## CaBr₂Cl₄ in P2/m
r²SCAN results
volume per atom: 30.0 A^3/atom

## RbF in P6₃/mmc
r²SCAN results
volume per atom: 22.1 A^3/atom
expt.: RbF (Fm-3m): volume = 22.43 Å³/atom (diffraction)

## GaAsBr in P6₃/mmc
r2SCAN+rVV10 results
volume per atom: 27.2 A^3/atom

## Bi(CO₃)F in P-6m2
r²SCAN results
volume per atom: 16.6 A^3/atom

## NaSn₂Cl₅ in I4/mcm
r2SCAN+rVV10 results
volume per atom: 25.5 A^3/atom

## MoTcSb in F-43m
r²SCAN results
volume per atom: 19.1 A^3/atom

## BaTaNbO₆ in Pc
r2SCANh results
volume per atom: 13.8 A^3/atom

## AgReO4 in I41/a
r²SCAN results
volume per atom: 13.9 A^3/atom
expt.: volume = 14.18 Å³/atom (297 K, diffraction)

## SnMoO₄ in Cc
r²SCAN results
volume per atom: 13.9 A^3/atom

## InBAs2 in I-42d
r²SCAN results
volume per atom: 19.8 A^3/atom

## Cs2NaIrF6 in Fm-3m
r2SCAN+rVV10 results
volume per atom: 16.3 A^3/atom

## Mg₃NiPd₂Sn₃ in I-4m2
r²SCAN results
volume per atom: 20.1 A^3/atom

## Nb2O5 in I-4m2, no spin
r²SCAN results
volume per atom: 14.2 A^3/atom
expt.: Nb2O5 (C2/c): volume = 11.91 Å³/atom (diffraction)

## LiSr₂PdH₆ in P4/mmm
r²SCAN results
volume per atom: 11.3 A^3/atom

## Tc₂RuC in P-6m2
r²SCAN results
volume per atom: 11.9 A^3/atom

## Li₃NbO₄ in C2/m
r2SCAN+rVV10 results
volume per atom: 10.6 A^3/atom
expt.: Li3NbO4 (I23): volume = 9.36 Å³/atom (diffraction)

## Zr₂ONCl₂ in R3m
r2SCAN+rVV10 results
volume per atom: 17.3 A^3/atom

## In₃AsTe₂Br₂ in P3m1
r2SCAN+rVV10 results
volume per atom: 34.5 A^3/atom

## Ti2Ni2InSb in P-4m2
r²SCAN results
volume per atom: 17.2 A^3/atom

## CsAu in P6₃/mmc
r²SCAN results
volume per atom: 40.4 A^3/atom
expt.: CsAu (Pm-3m): volume = 38.71 Å³/atom (diffraction)

## LaBr₂ in I4/mmm
r2SCAN+rVV10 results
volume per atom: 29.2 A^3/atom
expt.: LaBr2 (P63/mmc): volume = 33.71 Å³/atom (diffraction)

## ScO(OH) in Cmc2₁
HSE06+D3 results
volume per atom: 10.3 A^3/atom

## Pb2SI2 in R-3m
r2SCAN+rVV10 results
volume per atom: 35.0 A^3/atom

## Sr₂AsCl in R-3m
r2SCAN+rVV10 results
volume per atom: 30.6 A^3/atom

## calcite-type InBO₃
HSE results
volume per atom: 10.5 A^3/atom
expt.: volume = 10.36 Å³/atom (296 K, diffraction)

## Ba₂NbO₃N in Imm2
r²SCAN results
volume per atom: 16.6 A^3/atom

## RbPtTl in P63/mmc, no spin
r²SCAN results
volume per atom: 32.7 A^3/atom

## CdIn2Te3Se in P1
r2SCAN+rVV10 results
volume per atom: 33.6 A^3/atom

## Pb₂GeS₄ in C2/c
r2SCAN+rVV10 results
volume per atom: 27.7 A^3/atom
expt.: Pb2GeS4 (P21/c): volume = 25.22 Å³/atom (diffraction)

## In₃Sn₄P₃Se₄ in P1
r²SCAN results
volume per atom: 26.9 A^3/atom

## TaPdAu in Ama2
r²SCAN results
volume per atom: 16.3 A^3/atom

## InNb₂O₅ in Cmmm
r²SCAN results
volume per atom: 12.8 A^3/atom